DFT results

We ran r²SCAN on hexagonal La2O3 [P-3m1] and found that its CBM effective mass is 1.31 m_0.
When ZrSn3S3Se5 [P3m1] is calculated with LDA (remark: doubtful: it includes the strain energy of another functional's geometry), the ΔE_f is -0.6 eV atom⁻¹.
When FeCo₄Ni₃ [P4̄m2] is calculated with MEAM (force field), the second-order elastic constant C44 is 99.42 GPa, the Poisson's ratio (Hill) is 0.309, the polycrystalline longitudinal elastic wave velocity v_l is 5.995 km s⁻¹, the polycrystalline transverse sound velocity is 3.149 km s⁻¹ and the Debye temperature Θ_D from the average sound velocity is 469.1 K.
We ran GGA-PBEsol on Ti₂TaWAl₈ [Imm2] (+0.75% [100] uniaxial strain) and found that its volume is 15 A^3/atom.
When Ba₂YNbO₆ [Fm3̄m] (+0.75% [111] uniaxial strain) is calculated with GGA-PBE, the volume is 15 A^3/atom. As measured, unstrained Ba2YNbO6 (Fm-3m) has a volume of 14.99 Å³/atom (diffraction).
We ran r²SCAN on In₂Ga₂Al₃P₇ [I4̄m2] and found that its ΔE_f is -0.6 eV atom⁻¹.
We ran HSE06@PBE on LiGaO2 [P4/mmm] (+1.6% uniaxial strain along [001]) and found that its calculated lowest direct bandgap is 3.010 eV. Measurements on unstrained LiGaO2 (Pna21) find a band gap of 5.2 eV.
When Cd5ZnS3Se3 [P3m1] is calculated with GGA-PBEsol, the CBM effective mass is 0.08 m_0.